Computed values

- LiFeP (space group P4/nmm): GGA-PBE V/N 13 Å3/atom
- Ra2BiTaO6 (space group I4/mmm): HSE V/N 16 Å3/atom
- MoOF2 (space group Cc): r2SCAN+U V/N 13 Å3/atom
- LaAg3O4 (space group Pm-3n): r²SCAN V/N 14 Å3/atom
- K2HfTe3 (space group Cmc21): GGA-PBE V/N 41 Å3/atom
- FeCr4VS8 (space group P2/m, #10): r²SCAN V/N 17 Å3/atom
- rock-salt CuI: r2SCAN+rVV10 V/N 23 Å3/atom; vs measured: CuI (F-43m): volume 29.08 Å³/atom (diffraction)
- Y2O3 (space group Pbcn, #60): r²SCAN V/N 14 Å3/atom; vs measured: Y2O3 (Ia-3): volume 14.87 Å³/atom (diffraction)
- LiCu2Ga (space group P63/mmc, #194): r²SCAN V/N 13 Å3/atom
- PdPt2Cl6 (space group C2/m): r2SCAN+rVV10 V/N 23 Å3/atom
- Cr4ReB5 (space group Cmcm, #63): GGA-PBE V/N 9 Å3/atom
- SrBeSiO4 (space group P63, #173): GGA-PBE V/N 12 Å3/atom
- Na2Mg(SeO4)2·2H2O (space group P-1, #2): r2SCAN+rVV10 V/N 11 Å3/atom
- YBiThO6 (space group Imm2, #44): r²SCAN V/N 13 Å3/atom
- Hg4OF6 (space group P63mc, #186): r²SCAN V/N 14 Å3/atom; vs measured: volume 14.19 Å³/atom (diffraction)
- SrTcRhSi2 (space group P4/nmm, #129), NM calculation: r²SCAN V/N 18 Å3/atom
- Cu2TiF6 (space group P-31m, #162): r2SCAN+U V/N 12 Å3/atom
- TiRhSi (space group P-62m, #189): r²SCAN V/N 14 Å3/atom
- CsPtAlO4 (space group Pmmn, #59): r2SCAN+rVV10 V/N 15 Å3/atom
- SrCaNi8Sn4 (space group I422, #97): r²SCAN V/N 17 Å3/atom
- RbFeSe2 (space group I-4m2, #119): HSE V/N 28 Å3/atom
- Sr2InTa3O11 (space group P63/m): HSE V/N 12 Å3/atom
- RbKCu2F6 (space group I422, #97): r²SCAN V/N 14 Å3/atom
- Na2BeSiO4 (space group I-4): r²SCAN V/N 10 Å3/atom; vs measured: Na2BeSiO4 (Pca21): volume 10.51 Å³/atom (diffraction)